Calculated properties

When potassium mercury oxide (K2HgO2) in I4/mmm, #139 (-0.5% uniaxial strain along [110]) is calculated with PBEsol, the total energy per atom referenced to zero strain is 0.130 meV/atom and the uniaxial stress σ (positive in tension) is -0.239 GPa. When Si3As4 in P-43m (on the lattice of Ge3As4) is calculated with LDA, the bulk modulus B is 48 GPa. We ran PBE+D3(BJ) on ordered ReS1.5Se0.5 in P3m1, #156 (at 1.5 GPa) and found that its density of states N(E) averaged over approximately EF ± 0.2 eV is 0.745 states/eV per atom. When the Fe-Co-Ga compound FeCo2Ga in Cmmm, #65 (+3% biaxial strain in the (001) plane, other dimensions held) is calculated with PBEsol, the calculated band gap is 0.00 eV. As measured, unstrained FeCo2Ga (Fm-3m) has a band gap of 0 eV (metallic, no gap). We ran PBE on thallium aluminum phosphide (TlAl2P3) in I-4m2, #119 and found that its volume per atom is 23.0 Å3/atom. When ordered Mg1.5Zn1.5Al2N4 in C2, #5 (+3% uniaxial strain along [010], other dimensions held) is calculated with r2SCAN, the avg. NN distance rNN is 1.965 Å, the distance from magnesium to the closest atom in its first coordination shell is 2.114 Å and the maximum first-shell Mg–neighbour separation r_max is 2.348 Å. We ran PBE+D3(BJ) on CdSn5O6 in P4mm (on the lattice of MgSn5O6) and found that its avg. NN distance rNN is 2.226 Å and its mean distance between the cadmium site and the 4 closest atoms is 2.209 Å. When CGeSn2 in P63mc, #186 (-1% biaxial strain in the (0001) plane) is calculated with PBEsol, the (0001) out-of-plane strain is 0.553 %. When cobalt palladium silicide (Co3PdSi4) in R3, #146 (+1% biaxial strain in the (10-10) plane) is calculated with GFN1-xTB (tight binding), the volume per atom is 12.4 Å3/atom. When Bi2GeI2Sb2 in R-3m, #166 (-1.6% biaxial strain in the (0001) plane) is calculated with vdW-DF-cx, the calculated smallest direct gap is 0.176 eV. When scrutinyite-type O2Sn is calculated with PBEsol (remark: doubtful), the εs is 12.9. Measurements on O2Sn (P42/mnm) find a static permittivity of 12.5. When A-type La2O3 (-2% uniaxial strain along [0001]) is calculated with PBE+D3(BJ) (remark: doubtful), the directional harmonic mean hole mass ⟨1/mh*⟩⁻¹ is 1.797 m_e. When Hf2SSe5Zr in P3m1, #156 (+1% uniaxial strain along [0001], other dimensions held) is calculated with r2SCAN+rVV10, the lowest optical-branch frequency at the BZ center (negative for an imaginary mode) is 16.92 cm-1. We ran PBEsol on InTlNSb in P3m1 and found that its ρ_calc is 8.184 g/cm^3, its avg. NN distance rNN is 2.383 Å, its length of lattice vector a is 3.435 Å, its lattice constant c is 9.032 Å and its mean first-shell distance ⟨R⟩ for the Tl site is 2.377 Å. We ran LDA on Co3Cu2 in Immm and found that its maximum first-shell Cu–neighbour separation r_max is 2.467 Å. We ran LDA on lithium vanadium oxide (Li8VO6) in R-3, #148 (remark: doubtful) and found that its density of states N(E) averaged over approximately EF ± 0.4 eV is 0.241 states/eV per atom and its spin polarisation in the vicinity of the Fermi level is 99.10 %.